Task: estimate the PBEsol result for CoPtPd2Si4 (Pm) (+2% [010] uniaxial strain).
Answer: atomic volume 14 Å³/atom

Q: What does r2SCAN+rVV10 give for MoPt2Si3 (Pmc21)?
A: The atomic volume is 15 Å³/atom.
In the lab, it shows a volume of 14.57 Å³/atom (293 K, diffraction).

Q: What does MACE-MPA-0+D3(BJ) (machine-learned potential) give for Mg3CdO4 (Pm-3m) ((111)-plane biaxial strain: -1.5%)?
A: The atomic volume is 10 Å³/atom.

Task: estimate the PBE+U result for CsRb2NiF6 (R-3).
Answer: atomic volume 20 Å³/atom

Q: What does SevenNet-0 (machine-learned potential) give for Sr2HfTiO6 (Amm2) ((001)-plane biaxial strain: +2%)?
A: The atomic volume is 14 Å³/atom.

Q: What does vdW-DF-cx give for Zr2HfO6 (I4/mmm) (under 4.5 GPa pressure)?
A: The atomic volume is 11 Å³/atom.

Q: What does PET-OMAD-S (machine-learned potential) give for ZnCuRh4O8 (F-43m) (-2.4% biaxial strain in the (111) plane)?
A: The atomic volume is 11 Å³/atom.

Q: What does PBEsol give for MgZn2O3 (P3m1) (under 4 GPa pressure)?
A: The atomic volume is 12 Å³/atom.

Task: estimate the SevenNet-0 (machine-learned potential) result for Ba3ZrOsO7 (I4mm).
Answer: atomic volume 16 Å³/atom

Q: What does PBE give for rutile-type CaBr2 (P42/mnm) (+2% uniaxial strain along [110])?
A: The atomic volume is 35 Å³/atom.
As measured, unstrained CaBr2 (Pnnm) has a volume of 32.74 Å³/atom (diffraction).

Q: What does PBEsol give for SrTiO3 (P4mm) (remark: doubtful)?
A: The atomic volume is 12 Å³/atom.
Measurements on SrTiO3 (Pm-3m) find a volume of 11.85 Å³/atom (diffraction).

Q: What does SevenNet-l3i5 (machine-learned potential) give for ZrHf3Si8 (Amm2)?
A: The atomic volume is 17 Å³/atom.

Q: What does MACE-MPA-0 (machine-learned potential) give for AuPd3Sn4 (C2/m)?
A: The atomic volume is 22 Å³/atom.

Task: estimate the optB88-vdW result for K2Sr3La2O7 (Immm).
Answer: atomic volume 19 Å³/atom

Q: What does PET-MAD-S 1.6 (machine-learned potential) give for NbP (P-6m2)?
A: The atomic volume is 16 Å³/atom.

Task: estimate the PBE result for Ba2ZrVS6 (P-3m1) ((11-20)-plane biaxial strain: -1.5%).
Answer: atomic volume 24 Å³/atom

Q: What does PET-MAD-S 1.6 (machine-learned potential) give for In6GaAs7 (R3m) ((0001)-plane biaxial strain: -0.5%)?
A: The atomic volume is 27 Å³/atom.

Q: What does PET-OMAD-S (machine-learned potential) give for PbGe (P63mc)?
A: The atomic volume is 32 Å³/atom.

Q: What does r2SCAN give for bct Sn (I4/mmm)?
A: The atomic volume is 27 Å³/atom.
Experiment gives it a volume of 29.51 Å³/atom (diffraction).

Q: What does optB88-vdW give for Cd2ZnCl6 (C2/m)?
A: The atomic volume is 23 Å³/atom.

Q: What does PBEsol give for rhombohedral GaF3?
A: The atomic volume is 12 Å³/atom.
In experiments on it, the volume is 11.77 Å³/atom (293 K, diffraction).

Q: What does SevenNet-l3i5 (machine-learned potential) give for InGa4As5 (I-4m2) ((110)-plane biaxial strain: -2%)?
A: The atomic volume is 24 Å³/atom.

Q: What does BKS (force field) give for SiO2 (Fd-3m) (+2% biaxial strain in the (110) plane)?
A: The atomic volume is 17 Å³/atom.
Experimentally, unstrained SiO2 (Fd-3m) has a volume of 15.04 Å³/atom (diffraction).

Q: What does PBE give for AlNbO4 (P-4m2) (under 6 GPa pressure)?
A: The atomic volume is 10 Å³/atom.

Q: What does r2SCAN+D3(BJ) give for Al3P2As (P3m1)?
A: The atomic volume is 21 Å³/atom.

Q: What does PBEsol give for MoGeSi (I4mm) ((001)-plane biaxial strain: -3%)?
A: The atomic volume is 13 Å³/atom.

Task: estimate the LDA result for Cs2Ge2Cl3Br3 (Cm).
Answer: atomic volume 30 Å³/atom

Q: What does PBE give for MgCoO3 (R-3)?
A: The atomic volume is 10 Å³/atom.

Task: estimate the PBE+D4 result for TlAuP2 (R3m).
Answer: atomic volume 24 Å³/atom

Task: estimate the MACE-MPA-0 (machine-learned potential) result for FeNiB2 (Amm2) (+1% [010] uniaxial strain).
Answer: atomic volume 8 Å³/atom

Q: What does PBEsol give for AuAg2PdIn (R3m) ((0001)-plane biaxial strain: -3.6%)?
A: The atomic volume is 17 Å³/atom.

Task: estimate the PET-OMAD-S (machine-learned potential) result for ScNbVMo (Pm) (+2.25% uniaxial strain along [100]).
Answer: atomic volume 16 Å³/atom